Within PET-OMAD-S (machine-learned potential), hexagonal LaPd3In2 [P63/mmc] is found to have a second-order elastic constant C44 of 26.96 GPa and a Hill-averaged Poisson ratio of 0.381.
Ti2CrZn [P4/mmm] was studied in PET-OMat-S (machine-learned potential), where its second-order elastic constant C44 equals 23.18 GPa, its Hill-averaged Poisson ratio equals 0.374, its isotropic aggregate V_P equals 5.267 km s⁻¹, its polycrystalline transverse sound velocity equals 2.366 km s⁻¹ and its θ_D^el equals 322.9 K.
Within PET-MAD-S 1.6 (machine-learned potential), CdHg4Te5 [I-4] is found to have a second-order elastic constant C44 of 15.61 GPa and a Hill-averaged Poisson ratio of 0.389.
Within MACE-MPA-0 (machine-learned potential), trigonal Sn2GeSi [P-3m1] is found to have a second-order elastic constant C44 of 22.70 GPa, a Hill-averaged Poisson ratio of 0.326, an empirical Vickers hardness estimate of 2.985 GPa, an isotropic aggregate V_P of 3.930 km s⁻¹, a polycrystalline transverse sound velocity of 1.999 km s⁻¹ and a θ_D^el of 218.7 K.
V3Ru2 [P4/mmm] was studied in MACE-MPA-0 (machine-learned potential), where its second-order elastic constant C44 equals 97.28 GPa, its Hill-averaged Poisson ratio equals 0.341, its isotropic aggregate V_P equals 6.285 km s⁻¹, its polycrystalline transverse sound velocity equals 3.087 km s⁻¹ and its θ_D^el equals 432.8 K.
Within PET-MAD-S 1.6+D3(BJ) (machine-learned potential), AlSeCl [P3m1] is found to have a second-order elastic constant C44 of 6.47 GPa and a Hill-averaged Poisson ratio of 0.266.
Within PET-OMat-S (machine-learned potential), PtSbSe [P3m1] is found to have a second-order elastic constant C44 of 14.27 GPa, a Hill-averaged Poisson ratio of 0.388, an isotropic aggregate V_P of 3.141 km s⁻¹, a polycrystalline transverse sound velocity of 1.343 km s⁻¹ and a θ_D^el of 160.5 K.
Within PET-MAD-S 1.6 (machine-learned potential), tetragonal Ta4NbSe4 [I4/m] is found to have a second-order elastic constant C44 of 86.02 GPa, an ω_max(Γ) of the simulation cell of 248.5 cm-1, a ΔE_mix vs. I4/m Nb5Se4 and I4/m Ta5Se4 of 15.85 meV per atom, a Hill-averaged Poisson ratio of 0.268, an isotropic aggregate V_P of 4.408 km s⁻¹ and a polycrystalline transverse sound velocity of 2.484 km s⁻¹.
Within PET-OMat-S+D3(BJ) (machine-learned potential), trigonal La2SnI2 [P-3m1] is found to have a second-order elastic constant C44 of 9.87 GPa and a Hill-averaged Poisson ratio of 0.294.
tetragonal Pd7In [I4/mmm] was studied in MACE-MPA-0 (machine-learned potential), where its second-order elastic constant C44 equals 73.83 GPa, its Hill-averaged Poisson ratio equals 0.352, its isotropic aggregate V_P equals 4.248 km s⁻¹, its polycrystalline transverse sound velocity equals 2.028 km s⁻¹ and its θ_D^el equals 269.4 K.
hexagonal Mn2Fe5Co [P-6m2] was studied in MACE-MPA-0 (machine-learned potential), where its second-order elastic constant C44 equals 56.40 GPa, its Hill-averaged Poisson ratio equals 0.297, its isotropic aggregate V_P equals 5.582 km s⁻¹, its polycrystalline transverse sound velocity equals 3.002 km s⁻¹ and its θ_D^el equals 454.1 K.
tetragonal Fe4NiAl5 [P4/mmm] was studied in EAM (force field), where its second-order elastic constant C44 equals 64.10 GPa, its Hill-averaged Poisson ratio equals 0.305, its isotropic aggregate V_P equals 5.046 km s⁻¹, its polycrystalline transverse sound velocity equals 2.673 km s⁻¹ and its θ_D^el equals 374.4 K.
Hf6InN [R-3] was studied in PET-OMat-S (machine-learned potential), where its second-order elastic constant C44 equals 54.08 GPa, its Hill-averaged Poisson ratio equals 0.309, its isotropic aggregate V_P equals 3.886 km s⁻¹, its polycrystalline transverse sound velocity equals 2.043 km s⁻¹ and its θ_D^el equals 251.2 K.
Within PET-OMat-S (machine-learned potential), tetragonal FeCo4Ga5 [P4/mmm] is found to have a second-order elastic constant C44 of 101.6 GPa, a Hill-averaged Poisson ratio of 0.326, an isotropic aggregate V_P of 5.456 km s⁻¹, a polycrystalline transverse sound velocity of 2.773 km s⁻¹ and a θ_D^el of 404.2 K.
tetragonal Ti4MoC4 [I4/m] was studied in MACE-MPA-0 (machine-learned potential), where its second-order elastic constant C44 equals 142.9 GPa, its Hill-averaged Poisson ratio equals 0.238, its isotropic aggregate V_P equals 9.165 km s⁻¹, its polycrystalline transverse sound velocity equals 5.377 km s⁻¹ and its θ_D^el equals 793.6 K.
Within PET-MAD-S 1.6 (machine-learned potential), rhombohedral Ti2CuAl4 [R3m] is found to have a second-order elastic constant C44 of 35.68 GPa, a Hill-averaged Poisson ratio of 0.358, an isotropic aggregate V_P of 5.781 km s⁻¹, a polycrystalline transverse sound velocity of 2.717 km s⁻¹ and a θ_D^el of 364.2 K.
Within EAM (force field), Ag2CuAl2 [R-3m] is found to have a second-order elastic constant C44 of 28.13 GPa, a Hill-averaged Poisson ratio of 0.357, an isotropic aggregate V_P of 4.681 km s⁻¹, a polycrystalline transverse sound velocity of 2.208 km s⁻¹ and a θ_D^el of 294.3 K.
Within EAM (force field), tetragonal CoAl3 [P42/mnm] is found to have a second-order elastic constant C44 of 82.14 GPa, a Hill-averaged Poisson ratio of 0.301, an isotropic aggregate V_P of 8.185 km s⁻¹, a polycrystalline transverse sound velocity of 4.370 km s⁻¹ and a θ_D^el of 590.5 K.
trigonal Hf6CN [P-31c] was studied in SevenNet-0 (machine-learned potential), where its second-order elastic constant C44 equals 42.28 GPa and its Hill-averaged Poisson ratio equals 0.377.
hexagonal ZrNbAlC [P-6m2] was studied in SevenNet-l3i5 (machine-learned potential), where its second-order elastic constant C44 equals 72.44 GPa, its Hill-averaged Poisson ratio equals 0.289, its isotropic aggregate V_P equals 6.274 km s⁻¹, its polycrystalline transverse sound velocity equals 3.417 km s⁻¹ and its θ_D^el equals 450.6 K.
Within PET-MAD-S 1.6 (machine-learned potential), tetragonal CaLa4Y [P4/mmm] is found to have a second-order elastic constant C44 of 13.98 GPa, a Hill-averaged Poisson ratio of 0.348, an isotropic aggregate V_P of 2.531 km s⁻¹, a polycrystalline transverse sound velocity of 1.221 km s⁻¹ and a θ_D^el of 122.8 K.
tetragonal NiAu4Cu2 [I4/mmm] was studied in PET-OMat-S (machine-learned potential), where its second-order elastic constant C44 equals 62.19 GPa and its Hill-averaged Poisson ratio equals 0.371.
hexagonal Co3Pd2 [P63/mmc] was studied in MACE-MPA-0 (machine-learned potential), where its second-order elastic constant C44 equals 68.57 GPa and its Hill-averaged Poisson ratio equals 0.298.
Within PET-MAD-S 1.6 (machine-learned potential), TaNb4 [I4/m] is found to have a second-order elastic constant C44 of 15.89 GPa, a Hill-averaged Poisson ratio of 0.424, an isotropic aggregate V_P of 3.655 km s⁻¹, a polycrystalline transverse sound velocity of 1.326 km s⁻¹ and a θ_D^el of 170.4 K. Measurements on Nb0.8Ta0.2 (alloy, Im-3m) find a Debye temperature of 257 K (calorimetric, low-temperature specific heat).
Within MACE-MPA-0 (machine-learned potential), rhombohedral Sc4Co2Cu [R-3m] is found to have a second-order elastic constant C44 of 43.63 GPa, a Hill-averaged Poisson ratio of 0.355, an isotropic aggregate V_P of 4.902 km s⁻¹, a polycrystalline transverse sound velocity of 2.321 km s⁻¹ and a θ_D^el of 299.0 K.
Within PET-OMat-S+D3(BJ) (machine-learned potential), Hf4Te3SH4Br4 [R3m] is found to have a second-order elastic constant C44 of 9.79 GPa, an ω_max(Γ) of the simulation cell of 1330 cm-1, a ΔE_mix vs. R3m HfSHBr and R3m HfTeHBr of 4.232 meV per atom and a Hill-averaged Poisson ratio of 0.252.
tetragonal Ca5Ga [P4/mmm] was studied in MACE-MPA-0 (machine-learned potential), where its second-order elastic constant C44 equals 17.73 GPa, its Hill-averaged Poisson ratio equals 0.229, its isotropic aggregate V_P equals 4.271 km s⁻¹, its polycrystalline transverse sound velocity equals 2.531 km s⁻¹ and its θ_D^el equals 252.6 K.
rhombohedral TaNbC2 [R3m] was studied in PET-OMat-S (machine-learned potential), where its second-order elastic constant C44 equals 202.7 GPa and its Hill-averaged Poisson ratio equals 0.265.
TaGeSb [P4/nmm] was studied in PET-OMAD-S (machine-learned potential), where its second-order elastic constant C44 equals 91.80 GPa, its Hill-averaged Poisson ratio equals 0.252, its isotropic aggregate V_P equals 4.619 km s⁻¹, its polycrystalline transverse sound velocity equals 2.661 km s⁻¹ and its θ_D^el equals 331.1 K.
tetragonal V4Rh4Co [I4/mmm] was studied in MACE-MPA-0 (machine-learned potential), where its second-order elastic constant C44 equals 110.1 GPa and its Hill-averaged Poisson ratio equals 0.348.
Within DFT (PBEsol), trigonal SrCaAg2As2 [P-3m1] is found to have a second-order elastic constant C44 of 29.80 GPa, a Hill-averaged Poisson ratio of 0.258, an isotropic aggregate V_P of 4.162 km s⁻¹, a polycrystalline transverse sound velocity of 2.376 km s⁻¹ and a θ_D^el of 277.3 K.
Within MACE-MPA-0 (machine-learned potential), tetragonal Ba2Sc2Sb2P [I4/mmm] is found to have a second-order elastic constant C44 of 15.50 GPa, a Hill-averaged Poisson ratio of 0.240, an isotropic aggregate V_P of 3.878 km s⁻¹, a polycrystalline transverse sound velocity of 2.269 km s⁻¹ and a θ_D^el of 236.3 K.